First-principles data

formula, symmetry, lab value, theory, result
NiV4S8, P-1, -, r²SCAN, ΔEf -1.03 eV per atom
MgB2N2, R-3m, -, r²SCAN, V/N 7.2 Å3/atom
NaV2O5, C2/m, "NaV2O5 (Pmmn): volume 12.25 Å³/atom (295 K, diffraction)", r²SCAN, V/N 11.8 Å3/atom
LiCaAu2P2, P-3m1, -, r²SCAN, ΔEf -0.71 eV per atom